First-principles data

Formula, Symmetry, System, Theory, Remark, Result, measured
Hf2GeSiO8, I-4, "neutral Si-on-Hf antisite (site 2 of 2), 24-atom cell", HSE06@PBE, -, theoretical max. energy gap near E_F 4.508 eV; theoretical ε(lowest unoccupied) − ε(highest occupied) 4.508 eV, -
tellurium-I, -, "(0001) surface plane, thickness t = 10.0 Å", DFT (r2SCAN), -, work function φ 4.64 eV, Te (P3121): work function 4.8 eV (photoelectric)
PdAu, R-3m, "Hg substituting for Au, 1 in 16", DFT (PBE), doubtful: it includes the strain energy of another functional's geometry, energy of substitution -1.23 eV, -
Heusler Co2AlTi, Fm-3m, -, rSCAN, doubtful, "near-Fermi-level density of states (DOS, window half-width ≈ 0.4 eV) 0.354 states/eV per atom; spin polarisation in the vicinity of the Fermi level 83.23 %; largest local magnetic moment (spin contribution) 0.833 μB", ordered moment 0.35 μB (for Co)
CdZnCs2Cl3Br3, P3m1, -, PET-OMAD-S (machine-learned potential), -, average volume per atom 30.7 Å³ per atom, -
platinum dibismuthide, I4/mmm, "(100) surface plane, thickness t = 8.5 Å", PET-MAD-S 1.6 (machine-learned potential), -, E_surf 0.55 J/m2, -
tin dioxide, P3_121, -, MACE-MPA-0 (machine-learned potential), -, ΔE_f -1.48 eV atom⁻¹, "SnO2 (rutile, P42/mnm): formation enthalpy -138.8 kcal/mol"
Al3InAs2P2, C2, -, PBE+D3(BJ), -, average volume per atom 22.7 Å³ per atom, -
MgZnCl4, C2/m, -, PET-MAD-S 1.6+D3(BJ) (machine-learned potential), without LO-TO splitting, highest optical phonon frequency at Γ 329 cm^-1, -
calcium telluride, -, "(110)-cut slab, t ≈ 9 Å, outermost Ca atoms replaced with Cd", DFT (PBEsol), doubtful: the gap is so narrow that the bands may be crossed or inverted, theoretical VBM–CBM gap 0.07 eV, -
tungsten carbide, P6_3/mmc, "(10-10) surface plane, thickness t = 10.1 Å", DFT (PBEsol), -, work function φ 4.59 eV, WC (P-6m2): work function 4.3 eV (approximate value)
HgCd2S2Te, P3m1, "(11-20) surface plane, thickness t = 8.6 Å", HSE03, -, theoretical VBM–CBM gap 1.73 eV, -